r2SCAN meta-GGA predicts that trigonal Al2ReTi3 (P-3m1) (remark: the magnetic order is undecided) has a total magnetic moment per atom of 0.00 Bohr magnetons per atom.
HSE06 hybrid DFT predicts that orthorhombic LiMoS4V (Pmma) has a total magnetic moment per atom of 0.00 Bohr magnetons per atom.
r2SCAN meta-GGA predicts that hexagonal C2TiV (P63/mmc) has a total magnetic moment per atom of 0.15 Bohr magnetons per atom.
r2SCAN meta-GGA predicts that La2SnO (P4/nmm) has a total magnetic moment per atom of 0.00 Bohr magnetons per atom.
r2SCAN meta-GGA gives monoclinic AgBa3Cu5Na (P21/m) a total magnetic moment per atom of 0.00 Bohr magnetons per atom.
r2SCAN meta-GGA gives Sc3Zr2N (P63/mmc) (remark: the magnetic order is undecided) a total magnetic moment per atom of 0.00 Bohr magnetons per atom.
DFT-LDA predicts that orthorhombic B4Nb3Re2Ti (Amm2) has a total magnetic moment per atom of 0.00 Bohr magnetons per atom.
r2SCAN+rVV10 predicts that monoclinic AcAsS (P21/m) has a total magnetic moment per atom of 0.00 Bohr magnetons per atom.
r2SCAN meta-GGA gives cubic praseodymium hexaboride (Pm-3m) (remark: 4f moments left out) a total magnetic moment per atom of 0.00 Bohr magnetons per atom.
r2SCAN meta-GGA predicts that YCu2ScS4 (P2/m) has a total magnetic moment per atom of 0.00 Bohr magnetons per atom.
r2SCAN meta-GGA gives VCo2Zn (Fm-3m) a total magnetic moment per atom of 0.00 Bohr magnetons per atom.
r2SCAN meta-GGA predicts that Sc4NiAu3Pb4 (P-43m) has a total magnetic moment per atom of 0.00 Bohr magnetons per atom.
r2SCAN meta-GGA predicts that Lu2Te3 (R-3m) has a total magnetic moment per atom of 0.00 Bohr magnetons per atom.
MS2 predicts that rhombohedral Nb2O12Sr7 (R-3) has a total magnetic moment per atom of 0.00 Bohr magnetons per atom.
OFR2 gives cubic iron monogermanide a total magnetic moment per atom of 0.53 Bohr magnetons per atom. In experiments on FeGe (P213), the net moment is 0.5 μB/atom (on a bulk sample).
r2SCAN meta-GGA gives cubic Mg4Pt9Rh3 (Pm-3m) a total magnetic moment per atom of 0.00 Bohr magnetons per atom.
r2SCAN meta-GGA gives SiC (P-3m1) a total magnetic moment per atom of 0.00 Bohr magnetons per atom.
r2SCAN+rVV10 predicts that triclinic Cl6GaTl (P-1) has a total magnetic moment per atom of 0.00 Bohr magnetons per atom.
r2SCAN+rVV10 predicts that triclinic Mo2O11V2 (P1) has a total magnetic moment per atom of 0.00 Bohr magnetons per atom.
r2SCAN meta-GGA predicts that hexagonal B2Ni3Tb (P6/mmm) (remark: 4f moments left out) has a total magnetic moment per atom of 0.00 Bohr magnetons per atom.
r2SCAN+rVV10 predicts that monoclinic AgNaO4Sc2 (P2/m) has a total magnetic moment per atom of 0.00 Bohr magnetons per atom.
r2SCAN+rVV10 gives rhombohedral F12HgLi2Sn2 (R-3) a total magnetic moment per atom of 0.00 Bohr magnetons per atom.
r2SCAN+rVV10 gives trigonal Pd2Re (P-3m1) a total magnetic moment per atom of 0.00 Bohr magnetons per atom.
r2SCAN meta-GGA predicts that tetragonal Pt10Sc9 (P4/m) has a total magnetic moment per atom of 0.00 Bohr magnetons per atom.
r2SCAN+rVV10 gives trigonal CoNb2S6 (P-3m1) (remark: the magnetic order is undecided) a total magnetic moment per atom of 0.00 Bohr magnetons per atom.
r2SCAN meta-GGA predicts that orthorhombic Pd2PtTi2 (Cmcm) has a total magnetic moment per atom of 0.00 Bohr magnetons per atom.
r2SCAN meta-GGA predicts that orthorhombic Ni3Tm6Zn2 (Imm2) (remark: 4f moments left out; the magnetic order is undecided) has a total magnetic moment per atom of 0.03 Bohr magnetons per atom.
r2SCAN meta-GGA gives perovskite NdNiO3 (Pnma) (remark: 4f moments left out) a total magnetic moment per atom of 0.20 Bohr magnetons per atom.
r2SCAN meta-GGA gives trigonal C6Cr3Sb2Te2 (P-3m1) (remark: the magnetic order is undecided) a total magnetic moment per atom of 0.23 Bohr magnetons per atom.
HSE06 hybrid DFT predicts that tetragonal As4Cu6Mg2Na4S13 (I-42m) has a total magnetic moment per atom of 0.00 Bohr magnetons per atom.
rev-vdW-DF2 predicts that trigonal digallium trisulfide (P-31m) has a total magnetic moment per atom of 0.00 Bohr magnetons per atom.
r2SCAN meta-GGA predicts that trigonal Ac5Nd3O12 (P3m1) (remark: 4f moments left out) has a total magnetic moment per atom of 0.00 Bohr magnetons per atom.